Calculated properties

With HSE06@PBE, we obtain for yttrium tantalate [P-4m2] (at 2.5 GPa) a calculated VBM–CBM gap of 4.36 eV. In experiments on YTaO4 (P2/c) at ambient pressure, the band gap is 5.1 eV (powder, absorption edge and luminescence excitation).